Simulation summary

formula; symmetry; case; experiment; theory; remark; result
Pb7C3Ge4; R3m; -; -; PET-MAD-S 1.6 (machine-learned potential); -; lowest optical phonon at the zone centre (negative if imaginary) 18.73 cm⁻¹
FeAl; Pm-3m; -2% biaxial strain in the (001) plane; unstrained FeAl (Pm-3m): volume 12.32 Å³/atom (diffraction); CHGNet 0.3.0 (machine-learned potential); -; volume 11.7 Å³/atom
rock-salt VC; Fm-3m; -; Poisson's ratio 0.22 (298 K); DFT (PBE); -; "elastic constant C44 196.6 GPa; Poisson's ratio (Hill average) 0.213; longitudinal speed of sound in a polycrystal 10.15 km/s; transverse speed of sound in a polycrystal 6.129 km/s; elastic Debye temperature 971.4 K"
low cristobalite (SiO2); -; under an applied pressure of 5 GPa; -; DFT (PBEsol); doubtful; change in volume -19.34 %